{"compound": "K2AuAs", "space_group": "Cmcm", "system": "(001)-plane biaxial strain: +2%", "method": "GLLB-SC", "electron band mass [m_e]": 0.36}
{"compound": "TlGaSeTe", "space_group": "P63mc", "method": "PBE+D3(BJ)", "remark": "doubtful", "mean density of states in a window of roughly ±0.2 eV centred on EF [states/eV per atom]": 0.106}
{"compound": "AuCu3-type YSn3", "space_group": "Pm-3m", "method": "SevenNet-l3i5 (machine-learned potential)", "V/N [Å3/atom]": 26.4}
{"compound": "ordered In0.5Ga0.5Sb", "space_group": "P3m1", "method": "PBE", "V/N [Å3/atom]": 33.1}
{"compound": "VHfCN", "space_group": "P4/mmm", "system": "(001)-plane biaxial strain: -2%", "method": "PBE", "strain along the (001) plane normal [%]": 0.650}
{"compound": "TaMo", "space_group": "Cmmm", "system": "keeping the WMo lattice", "method": "PBE", "mean density of states in a window of roughly ±0.2 eV centred on EF [states/eV per atom]": 0.645, "mean magnitude of the group velocity on the Fermi surface [10⁵ m/s]": 7.175}
{"compound": "ordered Hg0.125Zn0.875Se0.5S0.5", "space_group": "Pm", "method": "PBE", "V/N [Å3/atom]": 22.7}
{"compound": "alpha-gallium sesquioxide", "method": "LDA", "calculated band gap [eV]": 2.75, "expt.": "band gap 5.1 eV (α, corundum)"}
{"compound": "ZnPb3", "space_group": "P63/mmc", "method": "revPBE", "mean density of states in a window of roughly ±0.2 eV centred on EF [states/eV per atom]": 0.498, "ΔE relative to Fm-3m [meV/atom]": -0.95}
{"compound": "RbLaAu4O8", "space_group": "I-4", "method": "PBEsol", "remark": "doubtful: the k-points may have missed a band edge, or a crossing of bands", "electron band mass [m_e]": 1.33}
{"compound": "Cr2AlVSe6", "space_group": "R3", "method": "rSCAN", "maximum spin magnetic moment on a single atom [μB]": 3.125}
{"compound": "ordered Mg0.5Hg0.5Se", "space_group": "P-4m2", "system": "keeping the CdHgSe2 lattice", "method": "PBE0", "calculated lowest direct bandgap [eV]": 1.894}
{"compound": "MgMn5Ir2", "space_group": "Amm2", "method": "PBE", "remark": "doubtful", "lattice constant a [Å]": 4.307, "unit-cell edge length b [Å]": 5.305, "cell length c [Å]": 9.341, "density [g cm⁻³]": 10.63, "avg. NN distance rNN [Å]": 2.588}
{"compound": "V2OTeI2", "space_group": "Pmm2", "method": "r2SCAN+rVV10", "density [g cm⁻³]": 6.019, "avg. NN distance rNN [Å]": 2.527, "lattice constant a [Å]": 3.854, "unit-cell edge length b [Å]": 3.873, "cell length c [Å]": 9.228, "mean radius of the first coordination shell around the vanadium site [Å]": 2.341}
{"compound": "Ni2PF", "space_group": "R-3m", "method": "rSCAN", "calculated band gap [eV]": 0.00}
{"compound": "CdI2", "space_group": "P42/nmc", "method": "rVV10", "elastic stiffness coefficient c13 [GPa]": 13.49, "elastic stiffness coefficient c33 [GPa]": 19.44, "elastic stiffness coefficient c44 [GPa]": 8.14, "Poisson's ratio from the Hill-averaged bulk and shear moduli": 0.337, "expt.": "CdI2 (CdI2 type, P-3m1): Poisson's ratio 0.305 (298 K, Hill average from single-crystal constants, Brillouin scattering)"}
{"compound": "sodium metaniobate", "space_group": "R3m", "method": "WC", "calculated lowest direct bandgap [eV]": 3.385, "expt.": "NaNbO3 (Pbcm): smallest direct gap 4.45 eV (295 K, spectroscopic ellipsometry)"}
{"compound": "corundum-type diindium trisulfide", "system": "(10-10)-plane biaxial strain: +1%", "method": "PET-OMat-S+D3(BJ) (machine-learned potential)", "strain-induced change in total energy [meV/atom]": 1.451, "average in-plane normal stress (+ tensile, − compressive) [GPa]": 1.049}
{"compound": "beta-trisilicon tetranitride", "system": "(0001)-plane biaxial strain: -1.6%", "method": "PBEsol", "lowest optical phonon frequency at Γ (imaginary shown as negative) [1/cm]": 161.8, "⟨ε∞⟩": 4.283, "expt.": "unstrained Si3N4 (P63/m): electronic permittivity 4"}
{"compound": "ordered PbSe0.5Te0.5", "space_group": "P4/mmm", "system": "uniaxial strain ∥ [110]: -0.75%", "method": "PET-OMAD-S (machine-learned potential)", "lowest optical phonon frequency at Γ (imaginary shown as negative) [1/cm]": -34.85}
{"compound": "ordered Ge0.25Si0.75O2", "space_group": "P-4", "method": "PET-MAD-S 1.6 (machine-learned potential)", "V/N [Å3/atom]": 15.1}
{"compound": "ordered WSe1.5Te0.5", "system": "sheet, isotropic in-plane strain of +0.8%", "method": "r2SCAN+SOC", "electron band mass [m_e]": 0.40}
{"compound": "CsVBr3", "space_group": "P63/mmc", "system": "spin-paired calculation", "method": "PBEsol", "energy relative to the ferromagnetically initialized configuration [meV per V atom]": 760.3}
{"compound": "BiTe", "space_group": "P-3m1", "system": "-1.5% biaxial strain in the (0001) plane", "method": "PET-OMat-S+D3(BJ) (machine-learned potential)", "strain-induced change in total energy [meV/atom]": 2.352, "average in-plane normal stress (+ tensile, − compressive) [GPa]": -0.739}